Calculated properties

BaCuTeF (P4/nmm) was studied in LAK, where its lattice parameter along the a axis equals 4.481 Å and its unit-cell edge length c equals 9.595 Å. Experiment gives BaCuTeF (P4/nmm) a = 4.43, c = 9.371 Å (cell quoted from ICSD entry 245624).

Within LC-ωPBE, Li2ZnGe (F-43m) (structure relaxed at the r²SCAN level) is found to have a calculated min. direct gap of 5.25 eV.